crystal, symmetry, case, method, remark, result, experimental value
NaNbS2, P63/mmc, -, rVV10, -, lowest optical phonon frequency at Γ (imaginary shown as negative) 56.34 1/cm, -
rutile SnO2, P42/mnm, +2.25% [100]/[001] shear strain, GGA-PBE, -, directionally averaged hole effective mass (harmonic mean) 1.502 m_0, -
KLaSiS4, P21/m, "ε_[100] = -1.5%, uniaxial", r2SCAN meta-GGA, -, distance from La to its farthest first-shell neighbor 2.983 Å; mean transverse strain ε_trans 0.414 %, -
PbSe, I4/mmm, -, MS2, doubtful, directionally averaged hole effective mass (harmonic mean) 0.116 m_0, PbSe (Fm-3m): hole mass = 0.34 m_e (300 K)
Pb2BiTaO6, Pmm2, -, rev-vdW-DF2, -, unit-cell parameter a 3.942 Å; lattice parameter b 7.973 Å; c-axis length 5.396 Å; mass per unit volume 8.816 g/cm³; average nearest-neighbor distance 2.095 Å, -
Cs2Pb2Cl3Br3, P-4m2, "under biaxial strain of +2% in the (001) plane, other dimensions fixed", optB88-vdW, -, calculated E_g^dir 1.843 eV, "unstrained CsPbBr1.5Cl1.5 (alloy, Pnma): band gap = 2.72 eV"
GeTe, -, 2D sheet, GGA-PBEsol, -, average nearest-neighbor distance 2.699 Å; separation of the outermost nuclei along the surface normal 3.038 Å; unit-cell parameter a 4.175 Å; lattice parameter b 4.229 Å; avg. NN distance at the Te site (3 neighbors) 2.812 Å, -
CaRuO3, Pm-3m, at the lattice parameters of CaSnO3, rSCAN, -, density of electronic states g(E) within roughly 0.2 eV on either side of the Fermi level 0.267 states/eV per atom; spin polarization near the Fermi level -46.28 %; largest local magnetic moment (spin contribution) 1.871 μ_B, -
KAlZr2O6, Amm2, -, SevenNet-l3i5+D3(BJ) (machine-learned potential), -, lowest optical phonon frequency at Γ (imaginary shown as negative) 41.99 1/cm, -
Ag3CuCo2Sn2, Amm2, "ε_[100] = +3%, uniaxial", GGA-PBEsol, -, distance from Co to its farthest first-shell neighbor 2.910 Å; mean transverse strain ε_trans -0.890 %, -
cuprite Cu2O, -, (001) plane strained biaxially by -1.2%, rigid-ion Morse (force field), without LO-TO splitting, highest optical phonon frequency at Γ 716 1/cm, unstrained Cu2O (Pn-3m): highest zone-centre phonon = 79 meV (Γ4- (Γ15-) mode)
InGaPSb, Pmm2, (001) plane strained biaxially by -0.8%, CHGNet 0.3.0 (machine-learned potential), doubtful: it relaxed to a cell whose proportions differ from the given one's by over 8%; without LO-TO splitting, highest optical phonon frequency at Γ 221 1/cm, -